DFT results

Fe2CoNi3 [C2], (100) surface, 6.1 Å film; PBE; workfunction: 4.88 eV
CGa₂O [P3m1], (112̄0) face, 5.0 Å film; r²SCAN (remark: doubtful); workfunction: 5.10 eV
LaP₂Ru₂ [I4/mmm], (101) face, 11.3 Å film; r2SCAN+rVV10; workfunction: 4.74 eV
AuNi₂Sn [Fm3̄m], (110) face, 8.8 Å film; PBE; workfunction: 4.73 eV
Br₆FeNi₂ [C2/m], 2D slab, 2 layers; rev-vdW-DF2; workfunction: 5.52 eV
ZrTiSi2 [Pmn21], (100) surface, 5.6 Å film; PBEsol; workfunction: 3.94 eV
CaAg [Cmcm], (100) surface, 6.1 Å film; PBE; workfunction: 3.26 eV
HfN₃Zr₂ [I4/mmm], (001) face, 6.9 Å film; r²SCAN; workfunction: 1.94 eV
STi [P6̄m2], (112̄0) face, 11.3 Å film; PBEsol; workfunction: 3.61 eV
Hf2CSi [Imm2], (100) surface, 9.3 Å film; r²SCAN; workfunction: 3.79 eV
CoCu₅ [P2/m], (001) face, 18.5 Å film; PBEsol; workfunction: 4.96 eV
MoP₄ [C2/c], (001) face, 10.8 Å film; PBEsol; workfunction: 4.89 eV
Pb2CGe [R3m], (11-20) surface, 6.6 Å film; LDA; workfunction: 4.21 eV
rhombohedral graphite (C) [R-3m], sheet, 3 layers; HSE03 (remark: doubtful); workfunction: 4.33 eV; vs experiment: C (graphene, P63/mmc): work function 4.6 eV (monolayer)
NbO₄Ti [Cmmm], (010) face, 10.2 Å film; vdW-DF-C09; workfunction: 4.22 eV
Ga3AsSb2 [I-4m2], (100) surface, 6.3 Å film; PBE (remark: doubtful); workfunction: 4.59 eV
Al₄CoRh₂Ru [P4mm], (110) face, 6.2 Å film; PBEsol; workfunction: 4.85 eV
hcp Co [P63/mmc], (10-10) surface, 8.6 Å film; PBEsol; workfunction: 3.84 eV; vs experiment: Co (P63/mmc): work function 4.9 eV
AlTi [P3̄m1], (101̄0) face, 5.1 Å film; PBEsol; workfunction: 4.23 eV
LiO₂Ti [I4₁/amd], (100) face, 4.1 Å film; PBE; workfunction: 1.87 eV
AlTa [P6̄m2], (112̄0) face, 5.9 Å film; r²SCAN; workfunction: 3.82 eV
VW [Cmmm], (010) surface, 8.8 Å film; LDA; workfunction: 5.04 eV
NbPt₂ [Immm], (001) face, 16.9 Å film; PBE; workfunction: 5.22 eV
MnP-type CrP, (001) face, 11.9 Å film; r²SCAN (remark: doubtful); workfunction: 5.02 eV